Computed values

* TaNb2N3 (tantalum niobium nitride) (Cmcm, No. 63), Cmcm order with 33% unlike pairs: PBE density ρ 10.55 g cm⁻³, mean nearest-neighbor separation 2.205 Å, length of lattice vector a 2.977 Å, lattice parameter b 15.48 Å, lattice parameter c 5.584 Å
* CaB2I8 (P-3m1, No. 164): PBE+D3(BJ) density ρ 3.913 g cm⁻³, mean nearest-neighbor separation 2.320 Å, length of lattice vector a 7.695 Å, lattice parameter c 8.912 Å, mean distance d_avg of the 6 nearest atoms from the Ca site 3.131 Å
* Ti4CP2 (P-62m, No. 189): PBE density ρ 4.586 g cm⁻³, mean nearest-neighbor separation 2.241 Å, length of lattice vector a 10.07 Å, lattice parameter c 3.280 Å, mean distance between the Ti site and its first-shell neighbors 2.150 Å
* Ca2InPO2 (I4/mmm, No. 139): PBEsol density ρ 4.095 g cm⁻³, mean nearest-neighbor separation 2.324 Å, length of lattice vector a 4.348 Å, lattice parameter c 11.06 Å, mean distance d_avg of the 4 nearest atoms from the Ca site 2.271 Å
* ZrV2 intermetallic (I4/mmm, No. 139): PBEsol density ρ 6.651 g cm⁻³, mean nearest-neighbor separation 2.636 Å, length of lattice vector a 3.134 Å, lattice parameter c 9.815 Å, mean distance d_avg of the 13 nearest atoms from the V site 2.861 Å; vs observed: ZrV2 (Fd-3m): density 6.4 g/cm³
* CsSrGa4H4 (cesium strontium gallium hydride) (P2/m, No. 10): PBEsol density ρ 4.644 g cm⁻³, mean nearest-neighbor separation 1.871 Å, length of lattice vector a 5.426 Å, lattice parameter b 4.381 Å, lattice parameter c 7.573 Å, conventional unit-cell parameter β 90.45 degrees
* RuIrSi4 (ruthenium iridium silicide) (R-3m, No. 166): PBEsol density ρ 7.521 g cm⁻³, mean nearest-neighbor separation 2.451 Å, length of lattice vector a 3.825 Å, lattice parameter c 21.21 Å, mean distance d_avg of the 8 nearest atoms from the Ir site 2.465 Å
* Mg3SiGe2N6 (P31m, No. 157), P31m order with 33% unlike pairs: PBEsol density ρ 3.942 g cm⁻³, mean nearest-neighbor separation 1.838 Å, length of lattice vector a 5.487 Å, lattice parameter c 10.67 Å
* indium monotelluride-II, -3% uniaxial strain along [001]: PBE density ρ 6.570 g cm⁻³, mean nearest-neighbor separation 3.049 Å, minimum first-shell coordination distance d_min of In 3.049 Å, first-shell In bond distance (max.) 3.170 Å, avg. transverse strain ε_T 0.836 %; vs observed: unstrained InTe (tetragonal, I4/mcm): density 6.29 g/cm³
* SrNiOTe (Cmcm, No. 63): PBEsol density ρ 5.826 g cm⁻³, mean nearest-neighbor separation 2.222 Å, length of lattice vector a 4.449 Å, lattice parameter b 19.23 Å, lattice parameter c 3.863 Å, mean distance between the Ni site and its first-shell neighbors 1.907 Å
* SnZrSe3Te (P21/m, No. 11): PBE+D3(BJ) density ρ 5.968 g cm⁻³, mean nearest-neighbor separation 2.716 Å, length of lattice vector a 9.176 Å, lattice parameter b 3.796 Å, lattice parameter c 9.208 Å, conventional unit-cell parameter β 94.60 degrees
* As2Te2S (R3m, No. 160): PBE+D3(BJ) density ρ 6.031 g cm⁻³, mean nearest-neighbor separation 2.729 Å, length of lattice vector a 3.917 Å, lattice parameter c 27.18 Å
* LiAu3O2 (lithium gold oxide) (R-3m, No. 166): PBEsol density ρ 11.02 g cm⁻³, mean nearest-neighbor separation 1.927 Å, length of lattice vector a 6.591 Å, lattice parameter c 7.569 Å, mean distance d_avg of the 2 nearest atoms from the Au site 2.025 Å
* HfZr3Si4 (hafnium zirconium silicide) (Pm, No. 6): PBEsol density ρ 6.832 g cm⁻³, mean nearest-neighbor separation 2.585 Å, length of lattice vector a 5.259 Å, lattice parameter b 3.772 Å, lattice parameter c 6.918 Å, conventional unit-cell parameter β 90.08 degrees
* ZrSiO4 (zirconium silicate) (F-43m, No. 216): PBE density ρ 2.137 g cm⁻³, mean nearest-neighbor separation 1.688 Å, length of lattice vector a 8.290 Å, mean distance d_avg of the 4 nearest atoms from the Zr site 1.955 Å; vs observed: ZrSiO4 (tetragonal, I41/amd): density 4.56 g/cm³ (293 K)
* Pb2ZrSnSe6 (Cm): r2SCAN density ρ 5.387 g cm⁻³, mean nearest-neighbor separation 2.595 Å, length of lattice vector a 13.14 Å, lattice parameter b 8.640 Å, lattice parameter c 6.030 Å, conventional unit-cell parameter β 98.64 degrees
* rock-salt lanthanum arsenide (Fm-3m, No. 225), -0.5% biaxial strain in the (110) plane: PBE density ρ 6.012 g cm⁻³, mean nearest-neighbor separation 3.082 Å, minimum first-shell coordination distance d_min of La 3.082 Å, first-shell La bond distance (max.) 3.095 Å, out-of-plane strain normal to (110) 0.352 %
* B2 TiRu (Pm-3m): r2SCAN density ρ 8.548 g cm⁻³, mean nearest-neighbor separation 2.659 Å, length of lattice vector a 3.070 Å, mean distance d_avg of the 8 nearest atoms from the Ti site 2.659 Å; vs observed: a = 3.06 Å
* tetragonal germania: PBE density ρ 5.942 g cm⁻³, mean nearest-neighbor separation 1.900 Å, length of lattice vector a 4.487 Å, lattice parameter c 2.905 Å, mean distance d_avg of the 6 nearest atoms from the Ge site 1.916 Å; vs observed: density 6.286 g/cm³ (rutile, 293 K, X-ray), a = 4.4, c = 2.87 Å (C4 (rutile) type)
* InGa4P4Sb (R3m, No. 160): PBEsol density ρ 4.663 g cm⁻³, mean nearest-neighbor separation 2.399 Å, length of lattice vector a 4.004 Å, lattice parameter c 49.19 Å, mean distance d_avg of the 4 nearest atoms from the P site 2.429 Å
* HfZr3S8 (Pmmm): PBE density ρ 4.816 g cm⁻³, mean nearest-neighbor separation 2.699 Å, length of lattice vector a 4.428 Å, lattice parameter b 6.245 Å, lattice parameter c 8.835 Å, mean distance d_avg of the 4 nearest atoms from the S site 2.707 Å
* ZrSi6C7 (I-4m2, No. 119): PBE density ρ 3.614 g cm⁻³, mean nearest-neighbor separation 1.925 Å, length of lattice vector a 3.157 Å, lattice parameter c 31.69 Å, mean distance d_avg of the 4 nearest atoms from the Zr site 2.146 Å
* Ta2Zr3C5 (tantalum zirconium carbide) (P-6m2, No. 187): PBEsol density ρ 9.331 g cm⁻³, mean nearest-neighbor separation 2.290 Å, length of lattice vector a 3.144 Å, lattice parameter c 14.46 Å, mean distance d_avg of the 6 nearest atoms from the Zr site 2.361 Å
* ZrSiC2 (P3m1, No. 156): PBEsol density ρ 4.516 g cm⁻³, mean nearest-neighbor separation 1.951 Å, length of lattice vector a 3.365 Å, lattice parameter c 5.375 Å, mean distance d_avg of the 4 nearest atoms from the Zr site 2.132 Å
* SiGe2Sb4 (P21/m, No. 11): PBEsol density ρ 4.911 g cm⁻³, mean nearest-neighbor separation 2.673 Å, length of lattice vector a 10.84 Å, lattice parameter b 4.079 Å, lattice parameter c 11.04 Å, conventional unit-cell parameter β 113.8 degrees
* ZrSn2N4 (Pm): PBE density ρ 5.294 g cm⁻³, mean nearest-neighbor separation 2.058 Å, length of lattice vector a 8.758 Å, lattice parameter b 3.492 Å, lattice parameter c 8.895 Å, conventional unit-cell parameter β 117.5 degrees
* rock-salt tin arsenide (Fm-3m, No. 225): PBE density ρ 6.601 g cm⁻³, mean nearest-neighbor separation 2.899 Å, length of lattice vector a 5.797 Å, mean distance d_avg of the 6 nearest atoms from the As site 2.899 Å; vs observed: a = 5.681 Å (NaCl type)
* diamond (carbon), +1% biaxial strain in the (110) plane: PBE density ρ 3.440 g cm⁻³, mean nearest-neighbor separation 1.550 Å, minimum first-shell coordination distance d_min of C 1.550 Å, first-shell C bond distance (max.) 1.561 Å, out-of-plane strain normal to (110) -0.122 %; vs observed: unstrained C (cubic, Fd-3m): density 3.51 g/cm³
* VSSe (P3m1): PBE+D3(BJ) density ρ 5.157 g cm⁻³, mean nearest-neighbor separation 2.378 Å, length of lattice vector a 3.225 Å, lattice parameter c 5.792 Å, mean distance d_avg of the 6 nearest atoms from the V site 2.403 Å
* YSc2GaN4 (yttrium scandium gallium nitride) (R-3m, No. 166): r2SCAN density ρ 5.393 g cm⁻³, mean nearest-neighbor separation 2.253 Å, length of lattice vector a 3.230 Å, lattice parameter c 31.14 Å, mean distance d_avg of the 6 nearest atoms from the Ga site 2.202 Å
* GaAlNP (P3m1, No. 156): PBEsol density ρ 3.811 g cm⁻³, mean nearest-neighbor separation 2.035 Å, length of lattice vector a 3.500 Å, lattice parameter c 5.818 Å, mean distance d_avg of the 4 nearest atoms from the P site 2.285 Å
* TeMo3O12 (Pm, No. 6): rev-vdW-DF2 density ρ 5.028 g cm⁻³, mean nearest-neighbor separation 1.803 Å, length of lattice vector a 3.857 Å, lattice parameter b 3.755 Å, lattice parameter c 13.85 Å, conventional unit-cell parameter β 90.61 degrees